Ta12Sn3Au in Fm-3, cubic was studied in PET-MAD-S 1.6 (machine-learned potential), where its cell volume per atom equals 18.2 Å³/atom.

Within DFT-PBEsol, Zr3Cu5 in P4/mmm, tetragonal is found to have a cell volume per atom of 15.4 Å³/atom.

Within DFT-r2SCAN, Ni2CuAl4 in Amm2, orthorhombic is found to have a cell volume per atom of 13.1 Å³/atom.

Within DFT-HSE06, Y4SiPSe2 in P2/m, monoclinic is found to have a cell volume per atom of 23.9 Å³/atom.

HfAlC2 in P4/mmm, tetragonal was studied in r2SCAN+SOC, where its cell volume per atom equals 11.4 Å³/atom.

Within N12, Ti2IrCo2NiAl2 in P-4m2, tetragonal is found to have a cell volume per atom of 12.6 Å³/atom.

Within DFT-r2SCAN, TiPd2Sn in I4/mmm is found to have a cell volume per atom of 16.5 Å³/atom.

ScAgTiSeS3 in C2/m, monoclinic was studied in PET-OMAD-S (machine-learned potential), where its cell volume per atom equals 20.5 Å³/atom.

Pd3In in Pm-3m, cubic was studied in r2SCAN-L, where its cell volume per atom equals 16.4 Å³/atom.

WTiSiGe3 in C2 was studied in revTPSS, where its cell volume per atom equals 14.7 Å³/atom.

InGa2BAs4 in Cm, monoclinic was studied in MACE-MPA-0 (machine-learned potential), where its cell volume per atom equals 22.7 Å³/atom.

Experiment gives TiIr3 (Pm-3m) a volume of 14.21 Å³/atom (diffraction). Within DFT-r2SCAN, L12 TiIr3 in Pm-3m, cubic is found to have a cell volume per atom of 14.3 Å³/atom.

Within DFT-PBEsol, Mg2GaAl2 in P2/m, monoclinic is found to have a cell volume per atom of 18.6 Å³/atom.

MgMn2Rh3 in P4/mmm, tetragonal was studied in DFT-PBEsol, where its cell volume per atom equals 13.7 Å³/atom.

MnReIr8 in P4/m, tetragonal was studied in MACE-MPA-0 (machine-learned potential), where its cell volume per atom equals 14.3 Å³/atom.

Within DFT-PBEsol, CaNi4Sn6 in I-42m, tetragonal is found to have a cell volume per atom of 19.1 Å³/atom.